DFT results

[BEEF-vdW] copper magnesium chloride (Cu2MgCl4) (Fmm2, no. 42): mean atomic volume = 24 A^3/atom
[AM05] Hf-Ta-W-Cr compound Hf2TaWCr8 (P-4m2, no. 115): mean atomic volume = 14 A^3/atom
[PBEsol] K-Hg-Bi compound KHg4Bi3 (P4/mmm, no. 123), -3% biaxial strain in the (001) plane: mean atomic volume = 31 A^3/atom
[HSE06] Ta-Mo-Ir-Co compound TaMoIr2Co4 (Amm2, no. 38) (remark: doubtful: the cell isn't fully relaxed): mean atomic volume = 14 A^3/atom
[r2SCAN+D3(BJ)] V-Pd-In compound VPd6In (P4/mmm, no. 123), at 10 GPa: mean atomic volume = 14 A^3/atom
[HISS] Pd-Cu-Sn compound Pd4Cu3Sn2 (C2/m, no. 12): mean atomic volume = 15 A^3/atom
[Stillinger-Weber (force field)] Hg3Zn5S7Se (P3m1): mean atomic volume = 22 A^3/atom
[r2SCAN+rVV10] Au5SnAs2 (Immm): mean atomic volume = 20 A^3/atom
[r2SCAN] platinum copper silicide (Pt3CuSi6) (R-3m, no. 166): mean atomic volume = 16 A^3/atom
[HSE12s] Fe-Mn-Pd-Ni compound Fe3Mn2PdNi6 (Pmm2, no. 25) (remark: doubtful: the cell isn't fully relaxed): mean atomic volume = 14 A^3/atom
[r2SCAN] In2Al2NP3 (P3m1, no. 156): mean atomic volume = 20 A^3/atom
[PBEsol+D3(BJ)] rubidium silver fluoride (RbAgF6) (R-3, no. 148): mean atomic volume = 15 A^3/atom
[rVV10] C18H10Br2N2O4 (P21/c, no. 14), at 2 GPa: mean atomic volume = 10 A^3/atom [experiment: C18H10Br2N2O4 (P21/c) at ambient pressure: volume 11.17 Å³/atom (298 K, diffraction)]
[PBEsol] niobium palladium platinum germanide (Nb2PdPtGe2) (Pmc21, no. 26): mean atomic volume = 16 A^3/atom
[rev-vdW-DF2] SnS2 (R-3m): mean atomic volume = 23 A^3/atom
[PBEsol] barium zinc gallium germanide (BaZnGa2Ge) (I-4m2, no. 119): mean atomic volume = 22 A^3/atom